Calculated properties

Ni$_{2}$Pt$_{3}$Au$_{2}$ (space group #139)
functional: r2SCAN
remark: the magnetic order is undecided
site magnetic moment (max.): 1.04 Bohr magnetons
net magnetization: 0.00 T
magnitude of the spin polarization at the Fermi level: 0.00 %
energy change from FM to the most stable non-FM ordering: -3 meV per magnetic atom

Mn$_{3}$Si$_{2}$O(PO$_{4}$)$_{6}$ (space group #163)
functional: r²SCAN+U
site magnetic moment (max.): 2.59 Bohr magnetons
net magnetization: 0.00 T
energy change from FM to the most stable non-FM ordering: -8 meV per magnetic atom

MoSi$_{7}$Se$_{8}$S$_{7}$Cl (space group #1)
functional: r²SCAN+rVV10
remark: the magnetic order is undecided
site magnetic moment (max.): 1.94 Bohr magnetons
net magnetization: 0.06 T
energy change from FM to the most stable non-FM ordering: -1 meV per magnetic atom

hexagonal Sc3In (space group P63/mmc)
functional: r2SCAN
site magnetic moment (max.): 0.46 Bohr magnetons
net magnetization: 0.24 T
magnitude of the spin polarization at the Fermi level: 80 %
energy change from FM to the most stable non-FM ordering: 12 meV per magnetic atom
measured: ordered moment = 0.051 μB (for Sc, magnetisation), saturation moment per atom = 0.03 μB

Pr$_{2}$CuO$_{4}$ (space group #64)
functional: r2SCAN
remark: 4f moments left out
site magnetic moment (max.): 0.51 Bohr magnetons
net magnetization: 0.00 T
energy change from FM to the most stable non-FM ordering: -102 meV per magnetic atom
measured: Pr2CuO4 (I4/mmm): ordered moment = 0.4 μB (for Cu, neutron scattering)

CoPd$_{2}$ (space group #164)
functional: r2SCAN
site magnetic moment (max.): 2.26 Bohr magnetons
net magnetization: 0.76 T
magnitude of the spin polarization at the Fermi level: 74 %
energy change from FM to the most stable non-FM ordering: 19 meV per magnetic atom

Y$_{7}$Ir$_{16}$AsO$_{48}$ (space group #8)
functional: r2SCAN
remark: the magnetic order is undecided
site magnetic moment (max.): 0.61 Bohr magnetons

Ca8Al3 (space group P1)
functional: r2SCAN
remark: the magnetic order is undecided
site magnetic moment (max.): 0.12 Bohr magnetons
net magnetization: 0.01 T
magnitude of the spin polarization at the Fermi level: 14 %

YCuWO$_{6}$ (space group #33)
functional: r²SCAN+U
site magnetic moment (max.): 1.01 Bohr magnetons
net magnetization: 0.00 T
energy change from FM to the most stable non-FM ordering: -17 meV per magnetic atom

Mn$_{2}$TaAl (space group #225)
functional: r2SCAN
site magnetic moment (max.): 2.95 Bohr magnetons
net magnetization: 0.92 T
magnitude of the spin polarization at the Fermi level: 9 %
energy change from FM to the most stable non-FM ordering: 105 meV per magnetic atom

Ag4CrSn3Te8 (space group R-3m)
functional: r2SCAN
site magnetic moment (max.): 3.52 Bohr magnetons
net magnetization: 0.09 T
magnitude of the spin polarization at the Fermi level: 24 %
energy change from FM to the most stable non-FM ordering: 31 meV per magnetic atom

PuO$_{2}$(SO$_{4}$) (space group #12)
functional: r²SCAN+rVV10
remark: the magnetic order is undecided
site magnetic moment (max.): 1.61 Bohr magnetons
net magnetization: 0.20 T
energy change from FM to the most stable non-FM ordering: 0.0 meV per magnetic atom

Mn$_{2}$As (space group #166)
functional: r2SCAN
site magnetic moment (max.): 4.03 Bohr magnetons
net magnetization: 0.00 T
magnitude of the spin polarization at the Fermi level: 0.00 %
energy change from FM to the most stable non-FM ordering: -234 meV per magnetic atom
measured: Mn2As (Cu2Sb (C38) type, P4/nmm): ordered moment = 3.7 μB (for Mn, 298 K, A site, neutron diffraction)

Cr$_{5}$B$_{4}$ (space group #131)
functional: r2SCAN
remark: the magnetic order is undecided
site magnetic moment (max.): 1.77 Bohr magnetons
net magnetization: 0.11 T
magnitude of the spin polarization at the Fermi level: 15 %
energy change from FM to the most stable non-FM ordering: -32 meV per magnetic atom

Ti$_{6}$Mo$_{2}$N$_{9}$ (space group #44)
functional: r2SCAN
remark: the magnetic order is undecided
site magnetic moment (max.): 0.18 Bohr magnetons
net magnetization: 0.00 T
magnitude of the spin polarization at the Fermi level: 0.00 %
energy change from FM to the most stable non-FM ordering: -0.6 meV per magnetic atom

Ca$_{5}$Lu$_{5}$Co$_{2}$Ni$_{14}$GaSi$_{3}$ (space group #2)
functional: r2SCAN
remark: the magnetic order is undecided
site magnetic moment (max.): 1.42 Bohr magnetons
net magnetization: 0.00 T
magnitude of the spin polarization at the Fermi level: 0.00 %
energy change from FM to the most stable non-FM ordering: -4 meV per magnetic atom